Calculated properties

compound, symmetry, theory, remark, result, measured
BaMg2Sb2, P-3m1, G0W0 with the Wannier-Mott model (from r²SCAN), "estimated for the indirect exciton, with the direct one at 2.38 eV, and with the binding by the Wannier-Mott model", calculated Eg^opt (G0W0+BSE) 1.67 eV, -
ordered Mg0.125Zn0.875Se, C2, G0W0 with the Wannier-Mott model (from r²SCAN), with the binding by the Wannier-Mott model, calculated Eg^opt (G0W0+BSE) 2.86 eV, -
NaMgSb, P4/nmm, G0W0 with the Wannier-Mott model (from r²SCAN), "estimated for the indirect exciton, with the direct one at 2.19 eV, and with the binding by the Wannier-Mott model", calculated Eg^opt (G0W0+BSE) 2.09 eV, -
Ba3Mo2O9 (barium molybdenum oxide), R-3c, G0W0 with the Bethe-Salpeter equation (from r²SCAN), -, calculated Eg^opt (G0W0+BSE) 3.50 eV; lowest direct exciton energy (G0W0+BSE) 3.55 eV; calculated Eb of the optical-gap exciton 1.28 eV, -
Ag2BeGeS4, I-4, G0W0 with the Wannier-Mott model (from r²SCAN), with the binding by the Wannier-Mott model, calculated Eg^opt (G0W0+BSE) 2.72 eV; lowest direct exciton energy (G0W0+BSE) 2.72 eV, -
Tl4Si5O12, C2/c, G0W0 with the Bethe-Salpeter equation (from r²SCAN), -, calculated Eg^opt (G0W0+BSE) 4.68 eV; lowest direct exciton energy (G0W0+BSE) 4.68 eV; calculated Eb of the optical-gap exciton 0.73 eV, -
Ag2Mg2TeO6, C2/m, G0W0 with the Bethe-Salpeter equation (from r²SCAN), "estimated for the indirect exciton, with the direct one at 3.00 eV", calculated Eg^opt (G0W0+BSE) 2.80 eV, -
K2NaTlO3 (potassium sodium thallium oxide), P21/c, G0W0 with the Bethe-Salpeter equation (from r²SCAN), -, calculated Eg^opt (G0W0+BSE) 2.71 eV; lowest direct exciton energy (G0W0+BSE) 2.71 eV; calculated Eb of the optical-gap exciton 0.62 eV, -
GaS (gallium sulfide), R-3m, G0W0 with the Wannier-Mott model (from r²SCAN), "estimated for the indirect exciton, with the direct one at 2.87 eV, and with the binding by the Wannier-Mott model", calculated Eg^opt (G0W0+BSE) 2.79 eV, "GaS (3-layer polytype, R-3m): band gap = 2.55 eV (film, room-temperature photoluminescence)"
Ca3Al2N4 (calcium aluminum nitride), C2/c, G0W0 with the Bethe-Salpeter equation (from r²SCAN), -, calculated Eg^opt (G0W0+BSE) 4.12 eV; lowest direct exciton energy (G0W0+BSE) 4.12 eV; calculated Eb of the optical-gap exciton 0.30 eV, -
Tl2SnO3 (thallium tin oxide), Pnma, G0W0 with the Bethe-Salpeter equation (from r²SCAN), -, calculated Eg^opt (G0W0+BSE) 2.38 eV; lowest direct exciton energy (G0W0+BSE) 2.38 eV; calculated Eb of the optical-gap exciton 0.26 eV, -
ordered RaZr0.75Ti0.25O3, P4/mmm, G0W0 with the Bethe-Salpeter equation (from r²SCAN), -, calculated Eg^opt (G0W0+BSE) 3.08 eV; calculated Eb of the optical-gap exciton 0.42 eV, -
chalcopyrite MgSiP2, I-42d, G0W0 with the Wannier-Mott model (from r²SCAN), with the binding by the Wannier-Mott model, calculated Eg^opt (G0W0+BSE) 2.27 eV; lowest direct exciton energy (G0W0+BSE) 2.27 eV, "band gap = 2.03 eV (chalcopyrite, 298 K, pseudodirect, E perpendicular to c, photoconductivity)"
zinc-blende ZnSe, F-43m, G0W0 with the Wannier-Mott model (from r²SCAN), with the binding by the Wannier-Mott model, calculated Eg^opt (G0W0+BSE) 2.72 eV; lowest direct exciton energy (G0W0+BSE) 2.72 eV, "band gap = 2.7 eV (zincblende, 298 K)"
Ba2Sc2O5 (barium scandium oxide), Pbam, G0W0 with the Bethe-Salpeter equation (from r²SCAN), "estimated for the indirect exciton, with the direct one at 4.04 eV", calculated Eg^opt (G0W0+BSE) 3.91 eV, -
Sr2Ta2O7 (strontium tantalum oxide), Cmcm, G0W0 with the Bethe-Salpeter equation (from r²SCAN), -, calculated Eg^opt (G0W0+BSE) 4.60 eV; lowest direct exciton energy (G0W0+BSE) 4.63 eV; calculated Eb of the optical-gap exciton 0.52 eV, band gap = 4.5 eV
LiCl (lithium chloride), P63mc, G0W0 with the Bethe-Salpeter equation (from r²SCAN), -, calculated Eg^opt (G0W0+BSE) 8.23 eV; lowest direct exciton energy (G0W0+BSE) 8.23 eV; calculated Eb of the optical-gap exciton 1.14 eV, "LiCl (NaCl structure, Fm-3m): band gap = 9.5 eV (approximate value)"